[AM05] tetragonal SiS2: volume = 22.2 Å³/atom; vs lab value: volume 21.34 Å³/atom (diffraction)
[rVV10] ordered MoS0.5SeTe0.5 (space group P3m1, No. 156), in the unit cell of Sn2SSe2Te (remark: without LO-TO splitting): highest zone-center phonon frequency = 209 cm-1
[GW (G₀W₀@r2SCAN)] In2O3 (space group C2/m, No. 12): computed band gap = 2.36 eV; vs lab value: In2O3 (phase not stated): optical gap 3.7 eV (direct)
[r2SCAN] Sr2AlAsO6 (space group Fm-3m, No. 225), uniaxially strained by +2% along [111]: energy relative to the unstrained cell = 5.122 meV/atom, uniaxial stress, positive in tension = 7.550 GPa